{"formula": "Be2MnScSi2", "sg": "#164", "case": "at 4 GPa", "xc": "PBEsol", "a-axis lattice constant [Å]": 3.806, "lattice parameter c [Å]": 5.525, "mass density [g/cm3]": 4.170, "mean nearest-neighbour (NN) spacing [Å]": 2.332, "average nearest-neighbor distance at the 12-coordinate Mn site [Å]": 2.481}
{"formula": "Fe2MnO6Rb5", "sg": "#122", "xc": "PBE+U", "a-axis lattice constant [Å]": 8.809, "lattice parameter c [Å]": 15.16}
{"formula": "AlGaIn4N6", "sg": "#156", "xc": "PBEsol", "a-axis lattice constant [Å]": 3.401, "lattice parameter c [Å]": 16.70, "mass density [g/cm3]": 6.353, "mean nearest-neighbour (NN) spacing [Å]": 2.031}
{"formula": "Al3Ga2Sb5", "sg": "#160", "xc": "LDA", "a-axis lattice constant [Å]": 4.316, "lattice parameter c [Å]": 52.82, "mass density [g/cm3]": 4.848, "mean nearest-neighbour (NN) spacing [Å]": 2.637}
{"formula": "CuMg4P3", "sg": "#187", "case": "at 1 GPa", "xc": "r2SCAN", "a-axis lattice constant [Å]": 4.466, "lattice parameter c [Å]": 8.517, "mass density [g/cm3]": 2.863, "mean nearest-neighbour (NN) spacing [Å]": 2.522, "mean first-shell distance ⟨R⟩ for the Mg site [Å]": 2.866}
{"formula": "As4La3Pt3", "sg": "#220", "xc": "r2SCAN", "a-axis lattice constant [Å]": 9.669, "mass density [g/cm3]": 9.563, "mean nearest-neighbour (NN) spacing [Å]": 2.772}
{"formula": "HMoTi", "sg": "#8", "xc": "PBEsol", "a-axis lattice constant [Å]": 4.748, "length of lattice vector b [Å]": 3.086, "lattice parameter c [Å]": 4.559, "mass density [g/cm3]": 7.252, "mean nearest-neighbour (NN) spacing [Å]": 1.855, "interaxial angle β in the conventional cell [deg]": 96.90}
{"formula": "AgBr2Cu", "sg": "#160", "xc": "PBE", "a-axis lattice constant [Å]": 4.177, "lattice parameter c [Å]": 21.43, "mass density [g/cm3]": 5.096, "mean nearest-neighbour (NN) spacing [Å]": 2.533, "d_min(Ag–first shell) [Å]": 2.681, "largest Ag–ligand distance in the first coordination shell [Å]": 2.720}
{"formula": "MgO3Zn2", "sg": "#156", "case": "-0.75% (0001) biaxial strain", "xc": "PBE", "a-axis lattice constant [Å]": 3.246, "lattice parameter c [Å]": 8.019, "mass density [g/cm3]": 4.607, "mean nearest-neighbour (NN) spacing [Å]": 1.990, "d_min(O–first shell) [Å]": 1.977, "largest O–ligand distance in the first coordination shell [Å]": 2.003}
{"formula": "V2CO", "sg": "R-3m", "case": "-3% biaxial strain in the (0001) plane", "xc": "PBEsol", "a-axis lattice constant [Å]": 2.837, "lattice parameter c [Å]": 14.95, "mass density [g/cm3]": 6.207, "mean nearest-neighbour (NN) spacing [Å]": 2.009, "d_min(O–first shell) [Å]": 2.172, "largest O–ligand distance in the first coordination shell [Å]": 2.172}
{"formula": "CaSnCl4", "sg": "P4/nmm", "case": "at 1 GPa", "xc": "rev-vdW-DF2", "a-axis lattice constant [Å]": 5.266, "lattice parameter c [Å]": 10.62, "mass density [g/cm3]": 3.389, "mean nearest-neighbour (NN) spacing [Å]": 2.739, "d_min(Ca–first shell) [Å]": 2.878, "largest Ca–ligand distance in the first coordination shell [Å]": 2.938}
{"formula": "InN5Sc2Y2", "sg": "#139", "xc": "PBE", "a-axis lattice constant [Å]": 3.346, "lattice parameter c [Å]": 23.63, "mass density [g/cm3]": 5.679, "mean nearest-neighbour (NN) spacing [Å]": 2.276, "d_min(In–first shell) [Å]": 2.366, "largest In–ligand distance in the first coordination shell [Å]": 2.515}
{"formula": "Si5CGe4", "sg": "Imm2", "xc": "PBEsol", "a-axis lattice constant [Å]": 3.732, "length of lattice vector b [Å]": 18.83, "lattice parameter c [Å]": 5.266, "mass density [g/cm3]": 3.975, "mean nearest-neighbour (NN) spacing [Å]": 2.201, "d_min(Si–first shell) [Å]": 1.910}
{"formula": "Ge5N8Si", "sg": "#6", "case": "[001] axis strained uniaxially by +2%", "xc": "PBE", "a-axis lattice constant [Å]": 8.020, "length of lattice vector b [Å]": 3.072, "lattice parameter c [Å]": 8.211, "mass density [g/cm3]": 4.802, "mean nearest-neighbour (NN) spacing [Å]": 1.824, "d_min(Ge–first shell) [Å]": 1.835}
{"formula": "Ba4NiRe2O12", "sg": "R3m", "xc": "PBE+U", "a-axis lattice constant [Å]": 5.815, "lattice parameter c [Å]": 28.48}
{"formula": "AlGa2InSb4", "sg": "#8", "case": "[100] axis strained uniaxially by +0.5%", "xc": "PBE", "a-axis lattice constant [Å]": 14.90, "length of lattice vector b [Å]": 4.467, "lattice parameter c [Å]": 7.745, "mass density [g/cm3]": 5.028, "mean nearest-neighbour (NN) spacing [Å]": 2.713, "d_min(Al–first shell) [Å]": 2.698}
{"formula": "CaMnPb", "sg": "#44", "xc": "PBE", "a-axis lattice constant [Å]": 4.742, "length of lattice vector b [Å]": 23.35, "lattice parameter c [Å]": 8.310}
{"formula": "AlBN2", "sg": "#156", "xc": "rVV10", "a-axis lattice constant [Å]": 2.876, "lattice parameter c [Å]": 12.70, "mass density [g/cm3]": 2.403, "mean nearest-neighbour (NN) spacing [Å]": 1.667}
{"formula": "HfMoSi", "sg": "#62", "xc": "PBEsol", "a-axis lattice constant [Å]": 6.902, "length of lattice vector b [Å]": 3.455, "lattice parameter c [Å]": 8.135, "mass density [g/cm3]": 10.36, "mean nearest-neighbour (NN) spacing [Å]": 2.566, "d_min(Si–first shell) [Å]": 2.494}
{"formula": "K3O12W4", "sg": "#229", "case": "at 8 GPa", "xc": "PBEsol", "a-axis lattice constant [Å]": 7.688, "mass density [g/cm3]": 7.635, "mean nearest-neighbour (NN) spacing [Å]": 2.046, "d_min(O–first shell) [Å]": 1.922, "largest O–ligand distance in the first coordination shell [Å]": 1.922, "dilatation ΔV/V [%]": -3.219}
{"formula": "Ca2O6SSe", "sg": "#31", "case": "+1.2% (001) biaxial strain", "xc": "PBE", "a-axis lattice constant [Å]": 8.551, "length of lattice vector b [Å]": 6.735, "lattice parameter c [Å]": 5.135, "mass density [g/cm3]": 3.225, "mean nearest-neighbour (NN) spacing [Å]": 1.784, "d_min(Se–first shell) [Å]": 1.721}
{"formula": "SrCaCd4Bi4", "sg": "P2/m", "case": "-1.5% biaxial strain in the (001) plane", "xc": "PBEsol", "a-axis lattice constant [Å]": 7.602, "length of lattice vector b [Å]": 4.733, "lattice parameter c [Å]": 8.379, "mass density [g/cm3]": 7.784, "mean nearest-neighbour (NN) spacing [Å]": 3.010, "d_min(Bi–first shell) [Å]": 2.929}
{"formula": "CaNi2P2", "sg": "#139", "case": "[001] axis strained uniaxially by +2.4%", "xc": "PBEsol", "a-axis lattice constant [Å]": 3.838, "lattice parameter c [Å]": 9.481, "mass density [g/cm3]": 5.218, "mean nearest-neighbour (NN) spacing [Å]": 2.401, "d_min(Ca–first shell) [Å]": 2.957, "largest Ca–ligand distance in the first coordination shell [Å]": 3.050, "experiment": "unstrained CaNi2P2 (I4/mmm): a = 3.916, c = 9.363 Å"}
{"formula": "HfO8Ti2V", "sg": "#3", "case": "[010] axis strained uniaxially by -2%", "xc": "LDA", "a-axis lattice constant [Å]": 5.388, "length of lattice vector b [Å]": 5.241, "lattice parameter c [Å]": 5.570, "mass density [g/cm3]": 5.464, "mean nearest-neighbour (NN) spacing [Å]": 1.898, "d_min(V–first shell) [Å]": 1.871}